Simulation summary

Compound, Space group, Case, Method, Remark, Result, expt.
KLiZrF₆, P312, -, r2SCAN+rVV10, -, formation enthalpy -3.68 eV atom⁻¹, -
KNaTl₂I₄, P2/m, -, GW (G0W0@r2SCAN), -, calculated minimum vertical band gap 4.476 eV, -
Cu₂GaSi, P4/mmm, using the Ni₂GaSi cell parameters, r²SCAN, -, ρλ along the c-axis 5.119 10⁻¹⁶ Ω m², -
NbZrTi₂N₄, Pmm2, -, HSE, -, average DOS within approximately ±0.2 eV of the Fermi level 0.348 states/eV per atom, -
CaNb2O6, C2/m, -, GGA-PBEsol, -, static dielectric constant 15.9, "CaNb2O6 (Pbcn): static permittivity = 22.8 (298 K, component 11, at 5-500 kHz)"
Mo₃SnS₇Te, P3m1, -, r2SCAN+rVV10, -, atomic volume 20.0 Å³/atom, -
PtTe, R3̄m, +1.2% uniaxial deformation along [11̄00], rev-vdW-DF2, without LO-TO splitting, highest optical phonon frequency at Γ 170 cm-1, "PtTe (R-3m): highest zone-centre phonon = 185.1 cm⁻¹ (film, Raman)"
Fe3GaPb2, P6/mmm, -, HSE, -, atomic volume 19.7 Å³/atom, -